| formula | space group | system | theory | remark | result | lab value |
|---|---|---|---|---|---|---|
| SnPOF7 | Pbca | Pb on Sn's site | the study of a defect (r2SCAN+rVV10, against HSE06's band edges, with one trapped carrier's self-interaction removed) | - | mid-gap defect formation energy in the most favourable chemical-potential limit 2.72 eV | - |
| CdSnAsP | I212121 | interstitial H | a hydrogen-like model (on r2SCAN+rVV10's band mass) | a hydrogen-like estimate | HSE06 donor charge transition level below the conduction band minimum 0.00 eV; deepest defect energy level above the VBM or below the CBM, whichever is closer (DFT-HSE06) 0.00 eV | - |
| LiLa2Ni4Ge3 | P-4m2 | (104) surface | the study of adsorption in HSE06 (starting from r2SCAN's structures) | on one of two sides that nearly tie | DFT-HSE06 adsorption energy of atomic hydrogen -0.95 eV; E_ads of CO (HSE06) -2.048 eV; HSE06 adsorption energy difference E_ads(H) − E_ads(CO) 1.09 eV | - |
| TiWNi6 | P-6m2 | - | DFT (r2SCAN) | - | shear elastic modulus 107 GPa; E 281 GPa | - |
| Zn6La2Ge3 | P-62m, hexagonal | - | DFT (r2SCAN) | - | cell volume per atom 19.1 Å³/atom | volume = 19.41 Å³/atom (diffraction) |
| YIn(BO3)2 | R-3 | - | DFT (r2SCAN) | - | density ρ 4.77 g/cm3; signed distance to the hull of all other phases (positive above) 15 meV per atom; cohesive energy Ec 6.41 eV/atom | - |
| MoV2 | Fmmm, orthorhombic | - | DFT (r2SCAN) | - | formation energy per atom -0.07 eV/atom | - |
| Sn4ZnRu5 | P4/mmm, tetragonal | - | DFT (r2SCAN) | - | K0 194 GPa | - |
| BaMo3O10 | P21/c | Sb on Mo's site | the study of a defect (r2SCAN, against HSE06's band edges) | - | mid-gap defect formation energy in the most favourable chemical-potential limit 1.91 eV | - |
| NiBaGe | Pnma, orthorhombic | phosphorus in an interstitial position | DFT (r2SCAN) | - | relaxation volume of one P interstitial 20.1 Å³; M_tot(host cell + one P atom) − M_tot(host cell) 0.00 μ_B | - |
| SnPt3K2Se6 | P-3m1, trigonal | - | r2SCAN+rVV10 | - | cell volume per atom 26.3 Å³/atom | - |
| AlGaAg2O4 | P-3m1, trigonal | - | r2SCAN+rVV10 | - | shear elastic modulus 54 GPa; E 147 GPa | - |
| InNb2S4 | Imm2 | - | r2SCAN+rVV10 | - | cell volume per atom 21.8 Å³/atom | - |
| CuC6O4N6H4 | P21/c | - | r2SCAN+rVV10 | - | density ρ 2.30 g/cm3; signed distance to the hull of all other phases (positive above) 189 meV per atom; cohesive energy Ec 5.11 eV/atom | - |
| Co12Ni17 | I-43m | - | DFT (r2SCAN) | - | K0 213 GPa | - |
| PtAg2F6 | R-3, rhombohedral | - | hybrid DFT (HSE06) | - | computed band-gap energy 4.26 eV | - |
| Mg4GeSi | R-3m, rhombohedral | - | hybrid DFT (HSE06) | - | computed minimum direct band gap 1.32 eV; computed Eg^SOC 0.48 eV | - |
| Al7MnCu8O16 | C2/m, monoclinic | - | B3LYP | the magnetic order is undecided | net magnetic moment μ 0.12 μB/atom | - |
| Y4TeS2 | R-3m, rhombohedral | - | r2SCAN+D4 | - | shear elastic modulus 41 GPa; E 104 GPa | - |
| TaTi7N8 | Fm-3m, cubic | - | DFT (PBEsol) | - | cell volume per atom 9.4 Å³/atom | - |
| NiMnAs(111) surface | Pnma, orthorhombic | - | DFT (r2SCAN) | - | work function Φ 4.49 eV | - |
| Cr8Hf7SnF48 | I4/mmm | - | r2SCAN+U | - | computed band-gap energy 1.33 eV | - |
| Nb3Se2 | I4/mmm | - | r2SCAN+D4 | - | cell volume per atom 19.8 Å³/atom | - |
| titanium disulfide | R-3m, rhombohedral | magnesium in an interstitial position | a hydrogen-like model (on r2SCAN+rVV10's band mass) | a hydrogen-like estimate | depth of the donor charge transition level from the CBM 0.00 eV; distance of the deepest charge transition level from the closer band edge 0.02 eV | - |
| yttrium oxytelluride | I4/mmm, tetragonal | - | an optimally tuned hybrid with spin-orbit coupling | - | computed band-gap energy 2.04 eV | - |
| Mn2Fe3Al3 | Cm | no spin | DFT (r2SCAN) | - | density ρ 6.39 g/cm3; cohesive energy Ec 3.64 eV/atom; total density of states (TDOS) at EF 1.106 per eV per atom | - |
| Pd4Cu | I4/mmm | - | DFT (r2SCAN) | - | density ρ 11.38 g/cm3; signed distance to the hull of all other phases (positive above) 4 meV per atom; cohesive energy Ec 4.10 eV/atom; total density of states (TDOS) at EF 1.29 per eV per atom | - |
| Pd3Te8 | R-3 | (10-11) surface, slab: large | learned potential, on a structure that it relaxed and DFT didn't | - | O adsorption energy from a machine-learned potential (geometry optimized with that potential, not DFT) 1.89 eV | - |
| AuSc32Sb31 | Im-3m, cubic | - | DFT (PBEsol) | - | density ρ 6.20 g/cm3; signed distance to the hull of all other phases (positive above) 308 meV per atom; total density of states (TDOS) at EF 1.28 per eV per atom | - |
| Lu3Si4 | Cmcm, orthorhombic | - | r2SCAN+rVV10 | - | formation energy per atom -0.74 eV/atom | - |
| Ga2Sr3O6 | I4/mmm, tetragonal | neutral gallium vacancy | DFT (r2SCAN) | unsure | total magnetic moment change ΔM upon vacancy formation 0.00 μ_B | - |
| Mn3VP4 | Pm, monoclinic | - | DFT (r2SCAN) | - | K0 48 GPa | - |